Simulation summary

compound & symmetry & system & functional & result & lab value \\
\hline
MgHgZn6S8 & P3m1, no. 156 & - & PET-MAD-S 1.6 (machine-learned potential) & lowest ω_opt(Γ) (< 0 if imaginary) 19.15 1/cm & - \\
LuCu2In & Fm-3m & on the lattice of LuAu2In & vdW-DF-C09 & mean density of states in a window of roughly ±0.2 eV centred on E_F 0.422 states/eV per atom; average electron speed at the Fermi level 7.208 10⁵ m/s & - \\
PbSi2N4 & P2_1/m, no. 11 & - & HSE06@PBE & calculated energy gap 2.22 eV & - \\
SnSiO4 & Cmmm, no. 65 & external pressure of 8 GPa & PBE & a-axis length 6.255 Å; b-axis length 6.412 Å; unit-cell edge length c 2.951 Å; calculated density 5.914 g/cc; average nearest-neighbour interatomic distance 1.833 Å; shortest bond length from Sn to its first coordination sphere 2.018 Å & - \\
ZrTaNbSi6 & P2, no. 3 & - & PBEsol & mean density of states in a window of roughly ±0.2 eV centred on E_F 0.223 states/eV per atom & - \\
Sc4GaN5 & C2/m, no. 12 & - & PBE & m_h* (harmonic average over directions) 0.439 m_0 & - \\
NiCo2Al3 & P-3m1, no. 164 & - & EAM (force field) & atomic volume 13.1 Å³ per atom & - \\
MnZnTe2 & R-3m, no. 166 & under uniaxial strain of +2.4% in the [0001] direction & PBEsol & a-axis length 3.852 Å; unit-cell edge length c 20.73 Å; calculated density 7.025 g/cc; average nearest-neighbour interatomic distance 2.782 Å; shortest bond length from Mn to its first coordination sphere 2.748 Å; longest Mn–neighbour distance in the first coordination sphere 2.748 Å & - \\
cesium monoantimonide & P6_3/mmc, no. 194 & - & PET-OMat-S (machine-learned potential) & atomic volume 78.0 Å³ per atom & CsSb (P212121): volume 46.16 Å³/atom (diffraction) \\
Pb2TiSnO6 & P4/mmm, no. 123 & P4/mmm ordering, 33% unlike pairs & PBE & relative energy E_rel (reference: Fm-3m ordering) 11.99 meV/atom & - \\
GaAl2N3 & P3m1, no. 156 & -1% equibiaxial strain in (0001) & PBE0@PBE & calculated energy gap 4.79 eV & GaAl2N3 (alloy, P63mc): band gap 4.87 eV (film, optical transmittance and reflectance) \\
TaVSe5 & Pm, no. 6 & external pressure of 3 GPa & PBEsol & longest Se–neighbour distance in the first coordination sphere 2.516 Å; volumetric change -12.62 % & - \\